Calculated properties

[DFT-PBEsol] RuWMoO8 (#8), (100) biaxial strain, ε = +0.75%: lattice parameter a = 20.12 Å, b-axis lattice constant = 3.854 Å, unit-cell parameter c = 3.778 Å, density = 5.769 g/cm^3, ⟨dNN⟩ = 1.856 Å, shortest bond length from W to its first coordination sphere = 1.771 Å
[DFT (r2SCAN)] La12AlSn3 (P4/mmm): lattice parameter a = 5.030 Å, unit-cell parameter c = 20.15 Å, density = 6.677 g/cm^3, ⟨dNN⟩ = 3.547 Å
[DFT (r2SCAN)] Nb6Co7 μ phase, external pressure of 5 GPa: lattice parameter a = 4.831 Å, unit-cell parameter c = 25.55 Å, density = 9.357 g/cm^3, ⟨dNN⟩ = 2.494 Å, shortest bond length from Co to its first coordination sphere = 2.374 Å, longest Co bond length in the first coordination shell = 2.911 Å
[DFT-PBEsol] AgCuS (Pnma): lattice parameter a = 7.898 Å, b-axis lattice constant = 3.951 Å, unit-cell parameter c = 6.534 Å, density = 6.628 g/cm^3, ⟨dNN⟩ = 2.307 Å; vs experiment: AgCuS (stromeyerite, Cmcm): density = 6.26 g/cm³ (from X-ray cell)
[DFT (r2SCAN)] Mo3B2 (#127): lattice parameter a = 6.018 Å, unit-cell parameter c = 3.148 Å, density = 9.015 g/cm^3, ⟨dNN⟩ = 2.194 Å; vs experiment: a = 6.002, c = 3.146 Å (D5a, tetragonal), density = 9.07 g/cm³ (tetragonal, theoretical density from lattice)
[DFT (r2SCAN)] brannerite-type ZnV2O6 (C2/m), +1% uniaxial strain along [001]: lattice parameter a = 9.263 Å, b-axis lattice constant = 3.481 Å, unit-cell parameter c = 6.638 Å, density = 4.398 g/cm^3, ⟨dNN⟩ = 1.746 Å, shortest bond length from O to its first coordination sphere = 1.672 Å; vs experiment: ZnV2O6 (C2/m): a = 9.245, b = 3.528, c = 6.573 Å (powder XRD, on the paper's own axes); unstrained ZnV2O6 (C2): density = 4350 kg/m³, or 4.35 g/cm³
[DFT (r2SCAN)] Pt4CuZn3 (#139): lattice parameter a = 4.016 Å, unit-cell parameter c = 13.90 Å, density = 15.40 g/cm^3, ⟨dNN⟩ = 2.652 Å, shortest bond length from Pt to its first coordination sphere = 2.651 Å, longest Pt bond length in the first coordination shell = 2.840 Å
[DFT (r2SCAN)] BaScRhO6 (P-31c), -2% biaxial strain in the (0001) plane: lattice parameter a = 5.236 Å, unit-cell parameter c = 11.58 Å, density = 4.604 g/cm^3, ⟨dNN⟩ = 2.002 Å, shortest bond length from Rh to its first coordination sphere = 1.897 Å, longest Rh bond length in the first coordination shell = 1.897 Å
[DFT (r2SCAN)] Ag2Co2TeO6 (#12): lattice parameter a = 5.328 Å, b-axis lattice constant = 9.176 Å, density = 6.075 g/cm^3, ⟨dNN⟩ = 1.995 Å, β (conventional cell) = 99.62 degrees
[hybrid DFT (HSE06)] CdAl4Sb4Se (#160), +1.2% uniaxial deformation along [11-20]: lattice parameter a = 4.361 Å, unit-cell parameter c = 53.21 Å, density = 4.436 g/cm^3, ⟨dNN⟩ = 2.622 Å, shortest bond length from Al to its first coordination sphere = 2.412 Å, longest Al bond length in the first coordination shell = 2.681 Å
[DFT (r2SCAN)] ZrNb2Ti3Ge2Si (#38), (010) biaxial strain, ε = +1.2%: lattice parameter a = 3.703 Å, b-axis lattice constant = 11.88 Å, unit-cell parameter c = 6.961 Å, density = 6.440 g/cm^3, ⟨dNN⟩ = 2.625 Å, shortest bond length from Ge to its first coordination sphere = 2.602 Å
[DFT (r2SCAN)] ordered Cs0.25Li0.75TaO3 (#204): lattice parameter a = 7.739 Å, density = 7.662 g/cm^3, ⟨dNN⟩ = 2.076 Å
[DFT (r2SCAN)] FeSbSe (#14), (001) biaxial strain, ε = +2.4%: lattice parameter a = 6.351 Å, b-axis lattice constant = 6.242 Å, unit-cell parameter c = 6.189 Å, density = 7.611 g/cm^3, ⟨dNN⟩ = 2.415 Å, shortest bond length from Fe to its first coordination sphere = 2.336 Å; vs experiment: unstrained FeSbSe (arsenopyrite type, P21/c): density = 7.65 g/cm³ (298 K, X-ray density)
[DFT-PBEsol] Co3Cu3Al2 (Amm2), +0.75% biaxial strain in the (001) plane: lattice parameter a = 4.125 Å, b-axis lattice constant = 5.075 Å, unit-cell parameter c = 8.722 Å, density = 7.665 g/cm^3, ⟨dNN⟩ = 2.491 Å, shortest bond length from Al to its first coordination sphere = 2.496 Å
[DFT (r2SCAN)] Hf2ZrN2 (R3m), at 10 GPa: lattice parameter a = 3.174 Å, unit-cell parameter c = 23.11 Å, density = 11.76 g/cm^3, ⟨dNN⟩ = 2.241 Å, shortest bond length from Zr to its first coordination sphere = 2.297 Å, longest Zr bond length in the first coordination shell = 2.297 Å
[hybrid DFT (HSE06)] α-quartz GeO2 (P3121): lattice parameter a = 5.064 Å, unit-cell parameter c = 5.692 Å, density = 4.123 g/cm^3, ⟨dNN⟩ = 1.736 Å, shortest bond length from O to its first coordination sphere = 1.736 Å, longest O bond length in the first coordination shell = 1.741 Å; vs experiment: a = 4.987, c = 5.652 Å (α-quartz type, 299 K), density = 4.25 g/cm³ (hexagonal, 298 K)